DFT results

Measurements on SnBi2Te4 (R-3m) find a formation enthalpy of -170.5 kJ/mol (298 K, EMF). PET-OMAD-S (machine-learned potential) predicts that SnBi2Te4 (Cccm) has an E_f of -0.14 eV atom⁻¹.
MACE-MPA-0 (machine-learned potential) gives Nd2MnO4 (Fmmm) (remark: doubtful: it relaxed to a cell whose proportions differ from the given one's by over 8%) a Γ-point frequency of the computational cell's topmost phonon branch of 661.4 cm-1.
EAM (force field) predicts that Pt2NiCu3 (Cm) has an isotropic shear modulus μ (Hill approximation) of 50.27 GPa, a Hill Young's modulus E_H of 137.3 GPa, a ν_H of 0.366, a polycrystalline longitudinal elastic wave velocity v_l of 4.027 km/s, an isotropic aggregate V_S of 1.853 km/s and a Debye temperature derived from elastic moduli of 270.9 K.
PET-OMat-S (machine-learned potential) predicts that Na2Bi2S3Te (Cm) (under uniaxial strain of +1.6% in the [100] direction) has an average volume per atom of 27.0 A^3/atom.
DFT-r2SCAN gives Hf2ZrSnO8 (I-42m) a unit-cell parameter a of 5.073 Å, a unit-cell parameter c of 10.52 Å, a volumetric mass density of 8.526 g/cm3 and a nearest-neighbor distance averaged over all atoms of 2.031 Å.
As measured, ZrTiO4 (alloy, Pbcn) has a band gap of 3.65 eV (diffuse reflectance at room temperature). B3LYP predicts that ZrTiO4 (zirconium titanate) (P2_1/m) has a calculated E_g^dir of 4.642 eV.
PET-MAD-S 1.6 (machine-learned potential) predicts that In3Ga3N4As2 (P3m1) (remark: without LO-TO splitting) has an ω_max(Γ) of 576 cm-1.
optB88-vdW predicts that WSTe (R3m) (ε_biax = -0.5% in the (0001) plane) has an average volume per atom of 22.1 A^3/atom.
DFT (LDA) predicts that Sb4SeS (P-3m1) (at the lattice parameters of Bi4SeS) (remark: doubtful) has an electronic DOS in a window of about ±0.4 eV centered on the Fermi energy of 0.461 states/eV per atom.
Experiment gives AlSb (F-43m) a band gap of 1.63 eV (300 K). DFT-PBE predicts that wurtzite AlSb (P63mc) has a calculated bandgap of 1.02 eV.
PET-OMat-S+D3(BJ) (machine-learned potential) predicts that CaCdI4 (C2/m) has a lowest optical phonon frequency at Γ (imaginary shown as negative) of 36.50 cm-1.
DFT-PBEsol gives CoAgAl2 (P4mm) an E_f of -0.13 eV atom⁻¹.
PET-OMAD-S (machine-learned potential) gives Na4Au2CSe (Amm2) an average volume per atom of 20.1 A^3/atom.
DFT-PBEsol predicts that Li2ZrWO6 (R3) (ε_biax = -0.5% in the (0001) plane) has a hole conductivity effective mass (directional harmonic mean) of 2.213 m0, a ΔE vs. the undeformed cell of 0.481 meV/atom and an average of the two in-plane principal stresses (tension taken as positive) of -1.051 GPa.
DFT-r2SCAN predicts that B1 barium telluride (remark: without LO-TO splitting) has an ω_max(Γ) of 94 cm-1.
Measurements on unstrained Li3N (P6/mmm) find a refractive index of 2.12 (at 589 nm). DFT-PBEsol predicts that Li3N (lithium nitride) (P6/mmm) (under uniaxial strain of +0.5% in the [0001] direction) (remark: doubtful) has a lowest optical phonon frequency at Γ (imaginary shown as negative) of -98.27 cm-1, an ε_∞ (isotropic average) of 5.987 and a long-wavelength refractive index n_∞ averaged over polarisation directions of 2.447.
DFT-r2SCAN predicts that GePb3C3Sn (Pmm2) (under uniaxial strain of -0.75% in the [100] direction) has an average volume per atom of 20.6 A^3/atom.
PET-OMAD-S+D3(BJ) (machine-learned potential) gives BiBr (bismuth monobromide) (C2/m) a lowest optical phonon frequency at Γ (imaginary shown as negative) of 25.30 cm-1.
DFT-PBEsol gives Sr2CaF6 (Immm) (at 5 GPa) an average electron effective mass of 0.52 m0.
Experiment gives unstrained WO3 (P21/c) a volume of 13.22 Å³/atom (diffraction). DFT-PBE predicts that cubic tungsten trioxide (ε_biax = -0.75% in the (001) plane) has an average volume per atom of 13.8 A^3/atom.
PW91 gives Ga3InN4 (Cmmm) (remark: doubtful: it includes the strain energy of another functional's geometry) an E_f of 0.16 eV atom⁻¹.
PW91 predicts that Nb2SC (Imm2) has a N(E_F) of 0.217 states/eV per atom and a mean carrier speed at the Fermi energy of 3.173 10⁵ m/s.
PBE+D3(BJ) gives CsNaF2 (R-3m) an average volume per atom of 19.3 A^3/atom.
TPSS gives KAlSTe (Pmm2) (remark: doubtful: it includes the strain energy of another functional's geometry) an E_f of -0.89 eV atom⁻¹.